Compound & Space group & System & Method & Remark & Volume [Å³ per atom] & measured \\
\hline
MoNiSi2 & P4/nmm & - & hybrid DFT (HSE06) & - & 12.8 & - \\
Si$_{2}$TiW$_{2}$Zr & I4mm & - & DFT-PBEsol & - & 16.2 & - \\
As$_{4}$Cs$_{3}$H$_{4}$Rb & P1 & - & DFT-PBEsol & doubtful: it relaxed to a cell whose proportions differ from the given one's by over 8% & 26.9 & - \\
AlAu & P6$_{3}$/mmc & - & PET-OMat-S (machine-learned potential) & - & 18.9 & - \\
BrCdCl$_{2}$K & P4/mmm & - & DFT (r2SCAN) & - & 29.6 & - \\
Al$_{6}$Cu & C2/m & - & DFT-PBEsol & - & 15.4 & - \\
Li$_{3}$O$_{4}$Ta & C2/m & - & DFT (r2SCAN) & - & 9.3 & Li3O4Ta (C2/c): volume 9.39 Å³/atom (diffraction) \\
MgYZr2C & P4/mmm & - & DFT (r2SCAN) & - & 21.0 & - \\
Sn7Ge4Si & P3m1 & +1.6% biaxial strain in the (0001) plane & DFT-PBEsol & - & 30.1 & - \\
La$_{2}$NiZn & R3m & - & DFT (LDA) & - & 23.9 & - \\
IrRuSnTi & I$\bar{4}$m2 & - & SevenNet-0 (machine-learned potential) & doubtful: it relaxed to a cell whose proportions differ from the given one's by over 8% & 16.0 & - \\
CoFeO$_{3}$ & R3c & - & hybrid DFT (HSE06) & - & 9.2 & - \\
MoS$_{5}$Se$_{3}$W$_{3}$ & P3m1 & +0.8% axial strain in the [11$\bar{2}$0] direction & HSE06+D3(BJ) & - & 17.6 & - \\
AsCaClMg & R$\bar{3}$m & - & LDA+U & - & 22.8 & - \\
NiAgAl4 & P4/mmm & - & MACE-MPA-0 (machine-learned potential) & - & 17.0 & - \\
W3Fe5 & P4/mmm & at 3 GPa & MACE-MPA-0 (machine-learned potential) & - & 12.8 & - \\
Ca2C & Fm-3m & - & DFT-PBEsol & - & 19.9 & - \\
N$_{6}$Zn & C2 & - & DFT (r2SCAN) & - & 14.1 & - \\
Co$_{3}$Ga$_{3}$Mn$_{3}$Nb$_{2}$Ta & Imm2 & - & hybrid DFT (HSE06) & - & 12.7 & - \\
Cd$_{4}$Se$_{2}$Te$_{3}$Zn & R3m & - & DFT (r2SCAN) & - & 31.3 & - \\
Sc2Sb2S3Te3 & R-3m & - & r²SCAN+D3(BJ) & - & 26.7 & - \\
ordered Cs$_{0.5}$Rb$_{0.5}$Se & Pmc2$_{1}$ & - & DFT (r2SCAN) & - & 36.5 & - \\
Ag$_{4}$Ru & R$\bar{3}$m & - & hybrid DFT (HSE06) & - & 16.7 & - \\
CdLiNaO$_{2}$ & P3m1 & -3% equibiaxial strain in (11$\bar{2}$0) & AM05 & - & 12.2 & - \\
Cu$_{2}$GeLa$_{6}$Se$_{14}$Si & P3 & - & vdW-DF3-opt1 & - & 25.0 & - \\
Ca2In2S5 & P-3m1 & +0.8% biaxial strain in the (0001) plane & vdW-DF2 & - & 27.5 & - \\
C$_{4}$Hf$_{3}$V & Pm$\bar{3}$m & - & DFT-PBEsol & - & 11.5 & - \\
CdNaO$_{2}$Tl & C2/m & - & DFT (LDA) & - & 16.9 & - \\
BaHInSn & P3m1 & - & DFT (r2SCAN) & - & 26.8 & - \\
AsCa$_{2}$Mg$_{2}$P$_{3}$Sr$_{2}$ & Cm & - & hybrid DFT (HSE06) & - & 25.3 & - \\
CrPt$_{4}$V & Pmmm & +3% axial strain in the [010] direction & DFT-PBEsol & - & 14.1 & - \\
C$_{3}$Ta$_{2}$Ti & Immm & - & WC & - & 10.7 & - \\